{"formula": "monoclinic nickel tungstate", "sg": "#14", "xc": "DFT (PBEsol)", "remark": "without LO-TO splitting", "highest phonon wavenumber at q = 0 (without LO–TO splitting) [cm-1]": 873, "lab value": "NiWO4 (P2/c): highest zone-centre phonon 887 cm⁻¹ (powder, Raman scattering)"}
{"formula": "monoclinic Al5Ga3Sb4As4", "sg": "#8", "xc": "hybrid DFT (HSE06)", "cell volume per atom [Å³/atom]": 26.6}
{"formula": "(10-10)-oriented hexagonal La3CoGa3Ge2 surface", "sg": "#189", "case": "6.2 Å film", "xc": "DFT (r2SCAN)", "electronic DOS in a window of about ±0.2 eV centered on the Fermi energy [states/eV per atom]": 0.525, "near-EF spin polarization [%]": -16.68, "maximum local spin moment [μB]": 0.853}
{"formula": "La3Ir", "case": "film, in (100) orientation,, about 11 Å thick", "xc": "hybrid DFT (HSE06)", "E_vac − EF [eV]": 2.90}